According to PBE, V₂AgO₄ (I4₁/amd) (nonmagnetic calculation) has an a of 6.112 Å, a c-axis lattice parameter of 8.644 Å, a mass density of 5.630 g/cc and a mean nearest-neighbour distance of 2.023 Å.
At the PBE level, In2AlPSb2 (Cm) (+1.6% biaxial strain in the (001) plane) shows an a of 14.84 Å, a lattice parameter b of 4.475 Å, a c-axis lattice parameter of 12.33 Å, a mass density of 4.747 g/cc, a mean nearest-neighbour distance of 2.664 Å and a minimum first-shell coordination distance d_min of P of 2.452 Å.
According to PBEsol, Hg₄As (R-3m) has an a of 3.059 Å, a c-axis lattice parameter of 41.25 Å, a mass density of 13.07 g/cc and a mean nearest-neighbour distance of 3.059 Å.
At the PBE+D3(BJ) level, SnPt₂Se₆ (P-3m1) shows an a of 3.796 Å, a c-axis lattice parameter of 15.60 Å, a mass density of 8.382 g/cc, a mean nearest-neighbour distance of 2.594 Å, a minimum first-shell coordination distance d_min of Pt of 2.527 Å and a maximum first-shell bond length around platinum of 2.535 Å.
At the PBE level, zinc-blende HgTe (under 2 GPa) shows an a of 6.533 Å, a mass density of 7.817 g/cc, a mean nearest-neighbour distance of 2.829 Å, a minimum first-shell coordination distance d_min of Hg of 2.829 Å, a maximum first-shell bond length around mercury of 2.829 Å and a ΔV/V of -4.925 %. Experiment gives HgTe (sphalerite, F-43m) at ambient pressure a = 6.429 Å (298 K) and a density of 8.0855 g/cm³ (298 K, X-ray density).
According to PBE, SrPbHf2O6 (Pmm2) (-3% biaxial strain in the (001) plane) has an a of 4.016 Å, a lattice parameter b of 8.051 Å, a c-axis lattice parameter of 4.368 Å, a mass density of 8.791 g/cc, a mean nearest-neighbour distance of 2.124 Å and a minimum first-shell coordination distance d_min of Sr of 2.640 Å.
At the PBE level, Ga₂AlSb₃ (Imm2) (under 6 GPa) shows an a of 4.267 Å, a lattice parameter b of 12.76 Å, a c-axis lattice parameter of 5.992 Å, a mass density of 5.414 g/cc, a mean nearest-neighbour distance of 2.600 Å and a minimum first-shell coordination distance d_min of Ga of 2.598 Å.
According to PBE+U, Co4Pb2O9F2 (C2/m) has an a of 14.35 Å, a lattice parameter b of 3.870 Å, a c-axis lattice parameter of 10.12 Å and a β (conventional cell) of 134.8 deg.
According to PBE, Ba₂TiRuO₆ (Fm-3m) has an a of 8.047 Å, a mass density of 6.624 g/cc and a mean nearest-neighbour distance of 2.172 Å.
At the PBE level, ordered GaP₀.₅Sb₀.₅ (R3m) (biaxial ε_∥ = -2.4%, (11-20) plane) shows an a of 4.091 Å, a c-axis lattice parameter of 39.71 Å, a mass density of 4.962 g/cc, a mean nearest-neighbour distance of 2.446 Å, a minimum first-shell coordination distance d_min of Ga of 2.343 Å and a maximum first-shell bond length around gallium of 2.641 Å.
According to PBE, WMn4Co10Ge5 (R-3m) has an a of 4.087 Å and a c-axis lattice parameter of 50.08 Å.
At the PBE+D3(BJ) level, VSnSe4 (P2/m) shows an a of 5.684 Å, a lattice parameter b of 3.559 Å, a c-axis lattice parameter of 6.647 Å, a mass density of 6.000 g/cc, a mean nearest-neighbour distance of 2.539 Å and a β (conventional cell) of 91.74 deg.
At the PBEsol level, SrTiO₃ (P4mm) (under 5 GPa) shows an a of 3.863 Å, a c-axis lattice parameter of 3.862 Å, a mass density of 5.287 g/cc, a mean nearest-neighbour distance of 2.087 Å and a ΔV/V of -2.662 %. Experimentally, SrTiO3 (Pm-3m) at ambient pressure has a density of 5.13 g/cm³ (specific gravity).
At the PBE+D3(BJ) level, MoReSSe₃ (P3m1) (under 2 GPa) shows an a of 3.212 Å, a c-axis lattice parameter of 12.24 Å, a mass density of 8.366 g/cc, a mean nearest-neighbour distance of 2.472 Å, a minimum first-shell coordination distance d_min of Re of 2.367 Å and a maximum first-shell bond length around rhenium of 2.560 Å.
According to PBE, IrCo₂Al₆ (P4/mmm) (under 4 GPa) has an a of 4.129 Å, a c-axis lattice parameter of 8.070 Å, a mass density of 5.697 g/cc, a mean nearest-neighbour distance of 2.450 Å and a mean distance d_avg of the 10 nearest atoms from the Ir site of 2.555 Å.
At the PBEsol level, TiSiO₄ (P2) (-1.6% [010] uniaxial strain) shows an a of 5.817 Å, a lattice parameter b of 5.245 Å, a c-axis lattice parameter of 9.264 Å, a mass density of 2.466 g/cc, a mean nearest-neighbour distance of 1.677 Å and a minimum first-shell coordination distance d_min of O of 1.626 Å.
At the PBEsol level, double perovskite MgLa₂TiO₆ (-0.8% [100] uniaxial strain) shows an a of 5.480 Å, a lattice parameter b of 5.589 Å, a c-axis lattice parameter of 9.559 Å, a mass density of 6.167 g/cc, a mean nearest-neighbour distance of 2.050 Å and a minimum first-shell coordination distance d_min of La of 2.377 Å. Experimentally, MgLa2TiO6 (P21/c) has a = 5.564 Å (powder XRD, on the paper's own axes).
At the PBEsol level, hexagonal Na₃Sb (P6₃/mmc) (biaxial ε_∥ = +0.75%, (0001) plane) shows an a of 5.344 Å, a c-axis lattice parameter of 9.420 Å, a mass density of 2.719 g/cc, a mean nearest-neighbour distance of 3.109 Å, a minimum first-shell coordination distance d_min of Sb of 3.085 Å and a maximum first-shell bond length around antimony of 3.465 Å. As measured, unstrained Na3Sb (Na3As type, P63/mmc) has a = 5.355, c = 9.496 Å. As measured, unstrained Na3Sb (hexagonal, P63/mmc) has a density of 2.67 g/cm³ (calculated from crystal structure).
At the PBEsol level, ordered Ga₀.₅Al₀.₅As (P-4m2) shows an a of 4.015 Å, a c-axis lattice parameter of 11.32 Å, a mass density of 4.488 g/cc, a mean nearest-neighbour distance of 2.455 Å, a minimum first-shell coordination distance d_min of Al of 2.456 Å and a maximum first-shell bond length around aluminum of 2.459 Å.
According to PBEsol, NiAuRuAl (Pmmm) (under 9 GPa) has an a of 3.951 Å, a lattice parameter b of 3.188 Å, a c-axis lattice parameter of 4.092 Å, a mass density of 12.36 g/cc, a mean nearest-neighbour distance of 2.538 Å and a mean distance d_avg of the 12 nearest atoms from the Ni site of 2.659 Å.
According to PBEsol, Ti₂NbVSi₈ (C222) has an a of 8.149 Å, a lattice parameter b of 8.482 Å, a c-axis lattice parameter of 4.720 Å, a mass density of 4.726 g/cc, a mean nearest-neighbour distance of 2.501 Å and a minimum first-shell coordination distance d_min of Ti of 2.527 Å.
According to r²SCAN, PbBi2RuO6 (Pmm2) (at 12 GPa) has an a of 3.750 Å, a lattice parameter b of 6.768 Å, a c-axis lattice parameter of 5.493 Å, a mass density of 9.795 g/cc, a mean nearest-neighbour distance of 2.053 Å and a minimum first-shell coordination distance d_min of Ru of 1.809 Å.
At the PBEsol level, Sc2InGaAl2N6 (C2) (C2 order with 71% unlike pairs) shows an a of 5.346 Å, a lattice parameter b of 9.169 Å, a c-axis lattice parameter of 5.343 Å, a mass density of 5.568 g/cc and a mean nearest-neighbour distance of 2.089 Å.
At the PBE level, Ga₂AlN₃ (Cc) shows an a of 5.510 Å, a lattice parameter b of 9.543 Å, a c-axis lattice parameter of 5.510 Å, a mass density of 5.068 g/cc, a mean nearest-neighbour distance of 1.924 Å and a β (conventional cell) of 109.5 deg.
According to PBEsol, FeNiB (Fmmm) has an a of 4.138 Å, a lattice parameter b of 6.959 Å, a c-axis lattice parameter of 7.138 Å, a mass density of 8.101 g/cc, a mean nearest-neighbour distance of 2.107 Å and a minimum first-shell coordination distance d_min of Fe of 2.142 Å.
According to PBE, PtCuAl₃ (P3m1) (biaxial ε_∥ = +1%, (0001) plane) has an a of 4.282 Å, a c-axis lattice parameter of 5.049 Å, a mass density of 7.032 g/cc, a mean nearest-neighbour distance of 2.492 Å, a minimum first-shell coordination distance d_min of Al of 2.454 Å and a maximum first-shell bond length around aluminum of 3.121 Å.
At the rev-vdW-DF2 level, TaWMo₂Se₈ (P3m1) shows an a of 3.341 Å, a c-axis lattice parameter of 25.96 Å, a mass density of 7.867 g/cc and a mean nearest-neighbour distance of 2.558 Å.
At the PBE+D3(BJ) level, Cd₂SbBr (P3m1) (under 2 GPa) shows an a of 4.759 Å, a c-axis lattice parameter of 17.48 Å, a mass density of 6.198 g/cc, a mean nearest-neighbour distance of 2.805 Å, a minimum first-shell coordination distance d_min of Br of 2.751 Å and a maximum first-shell bond length around bromine of 3.013 Å.
At the PBEsol level, MnFeTi₂O₆ (R3) shows an a of 5.038 Å, a c-axis lattice parameter of 13.82 Å, a mass density of 4.961 g/cc, a mean nearest-neighbour distance of 1.920 Å, a minimum first-shell coordination distance d_min of Fe of 2.023 Å and a maximum first-shell bond length around iron of 2.127 Å.
At the PBE level, a nanosheet of Hf₄PtS₈TeSe shows an a of 3.686 Å, a lattice parameter b of 31.14 Å, a mean nearest-neighbour distance of 2.537 Å, a separation of the outermost nuclei along the surface normal of 3.654 Å, a minimum first-shell coordination distance d_min of Se of 2.649 Å and a maximum first-shell bond length around selenium of 2.712 Å.
At the r²SCAN level, ordered Mg₀.₂₅Cd₀.₅Zn₀.₂₅S (P3m1) shows an a of 4.029 Å, a c-axis lattice parameter of 13.22 Å, a mass density of 3.957 g/cc, a mean nearest-neighbour distance of 2.440 Å, a minimum first-shell coordination distance d_min of Zn of 2.333 Å and a maximum first-shell bond length around zinc of 2.425 Å.
At the PBEsol level, ordered Si₀.₅Sn₀.₅ (Cm) shows an a of 13.98 Å, a lattice parameter b of 4.195 Å, a c-axis lattice parameter of 5.997 Å, a mass density of 4.585 g/cc, a mean nearest-neighbour distance of 2.484 Å and a β (conventional cell) of 114.9 deg.